First-principles data

We ran MACE-MPA-0 (machine-learned potential) on CrB-type PtZr and found that its volume is 19.4 Å³/atom. When PtZr (Pm-3m) is measured, the volume is 18.13 Å³/atom (diffraction).

We ran BLYP on zinc-blende ZnSe (F$\bar{4}$3m) and found that its volume is 25.3 Å³/atom. In experiments on it, the volume is 22.55 Å³/atom (diffraction).

When monoclinic ordered GaP$_{0.5}$Sb$_{0.25}$As$_{0.25}$ (Cm) (superlattice period 1 + 1) is calculated with GFN1-xTB (tight binding), the transverse speed of sound in a polycrystal is 2.614 km/s and the elastic Debye temperature is 299.6 K.

We ran r²SCAN+rVV10 on a 2D slab of Bi$_{2}$Pb$_{2}$S$_{5}$ (two monolayers in the same orientation, sulfur above bismuth) and found that its calculated smallest direct gap is 1.104 eV.

We ran r2SCAN meta-GGA on orthorhombic ordered Rb$_{0.5}$K$_{0.5}$CuC$_{2}$ (Pmmm) (superlattice period 2 + 2) and found that its volume is 23.7 Å³/atom.

We ran HSE06 hybrid DFT on tetragonal CoIr$_{2}$Mn (P4/mmm) and found that its calculated band gap is 0.00 eV.

When Zr2CoNiGe2 (P21/c) (2 + 2 superlattice) is calculated with r2SCAN meta-GGA, the formation energy is -0.74 eV/atom.

We ran PET-MAD-S 1.6 (machine-learned potential) on hexagonal ordered YAgSi$_{0.5}$Ge$_{0.5}$ (P$\bar{6}$m2) (superlattice period 1 + 1) and found that its formation energy is -0.64 eV/atom.

When tetragonal ScSeF (P4/nmm) is calculated with PET-MAD-S 1.6 (machine-learned potential), the formation energy is -2.85 eV/atom.

When tetragonal NiMnSe$_{2}$ (P$\bar{4}$m2) is calculated with HSE06 hybrid DFT (remark: doubtful: it includes the strain energy of another functional's geometry), the formation energy is 0.16 eV/atom.

We ran MS-B86bl on Ti3In (Pmmn) (remark: doubtful: it includes the strain energy of another functional's geometry) and found that its formation energy is -0.18 eV/atom.

We ran GGA-PBEsol on triclinic SnAg$_{2}$AsSe$_{2}$S$_{2}$ (P1) (superlattice period 1 + 1) and found that its volume is 20.5 Å³/atom.

We ran AM05 on hexagonal InAu (P6$_{3}$/mmc) and found that its density of states within about 0.4 eV of the Fermi level is 0.429 states/eV per atom.

When orthorhombic BiGaInCoLa (Pmm2) (superlattice period 2 + 2) is calculated with r2SCAN meta-GGA, the density is 8.121 g/cm³, the mean distance to the nearest neighbour is 2.630 Å, the lattice constant a is 4.869 Å, the lattice constant b is 5.122 Å, the lattice constant c is 9.696 Å and the mean distance from In to its 2 nearest neighbours is 2.489 Å.

When tetragonal CoNbTa (P4/nbm) (superlattice period 2 + 2) is calculated with r2SCAN meta-GGA, the calculated band gap is 0.00 eV.

We ran MACE-MPA-0 (machine-learned potential) on rhombohedral Cu$_{3}$PtMg$_{2}$ (R$\bar{3}$m) and found that its elastic constant C44 is 44.24 GPa, its highest zone-centre vibration of the computed cell is 295.4 cm⁻¹, its Poisson's ratio (Hill average) is 0.304, its longitudinal speed of sound in a polycrystal is 4.614 km/s, its transverse speed of sound in a polycrystal is 2.448 km/s and its elastic Debye temperature is 329.7 K.

We ran WC on tetragonal In$_{2}$Al$_{2}$CoFe$_{3}$ (P4mm) (superlattice period 2 + 2) and found that its density of states within about 0.4 eV of the Fermi level is 0.990 states/eV per atom, its spin polarisation near the Fermi level is -50.91 % and its largest spin moment on one atom is 2.274 μB.

We ran GGA-PBEsol on triclinic Pd$_{4}$Mn$_{4}$Co$_{2}$PtFe (P1) (superlattice period 4 + 4) (remark: doubtful) and found that its density of states within about 0.4 eV of the Fermi level is 1.160 states/eV per atom, its spin polarisation near the Fermi level is -10.45 % and its largest spin moment on one atom is 3.143 μB.

When orthorhombic gallium sesquiselenide (Imm2) is calculated with r2SCAN meta-GGA, the volume is 25.3 Å³/atom. Experimentally, Ga2Se3 (Cc) has a volume of 24.56 Å³/atom (diffraction).

When orthorhombic AuPdTi (Cmme) (superlattice period 2 + 2) is calculated with DFT-LDA (remark: doubtful: it includes the strain energy of another functional's geometry), the formation energy is -0.60 eV/atom.

When tetragonal RuNb (P4/mmm) is calculated with r2SCAN meta-GGA, the volume is 15.8 Å³/atom. Measurements on RuNb (P4/mmm) find a volume of 15.21 Å³/atom (diffraction).

When orthorhombic VGd$_{2}$AsO$_{8}$ (Pmma) (superlattice period 2 + 2) is calculated with r2SCAN meta-GGA, the largest spin moment on one atom is 6.754 μB.

We ran r2SCAN meta-GGA on CdHgSe2 (R-3m) and found that its formation energy is -0.36 eV/atom.

When rhombohedral NiCoIr$_{2}$Sc$_{4}$ (R$\bar{3}$m) (superlattice period 1 + 1) is calculated with MACE-MPA-0 (machine-learned potential), the volume is 16.4 Å³/atom.